Calculated properties

wurtzite GaP [P6_3mc], at 6 GPa; r2SCAN; volume per atom 19 Å^3/atom [experimental value: GaP (F-43m) at ambient pressure: volume 20.24 Å³/atom (diffraction)]